Within HSE, AlB2-type TbB2 is found to have a formation energy of -0.6 eV atom⁻¹.
In experiments on Cs4Ge(P2Se6)2 (Pca21), a = 14.327, b = 7.62, c = 24.63 Å (293 K, diffraction, on the paper's own axes). Cs4Ge(P2Se6)2 in Pca21 was studied in optB86b-vdW, where its unit cell dimension a equals 14.240 angstrom, its cell length b equals 7.524 angstrom and its unit-cell parameter c equals 24.599 angstrom.
Within PBE0, spinel Ni3S4 is found to have a μ_spin(Ni) of 1.43 Bohr magnetons.
β-ThSi2 was studied in r²SCAN, where its cohesive energy per atom equals 5.71 eV atom⁻¹.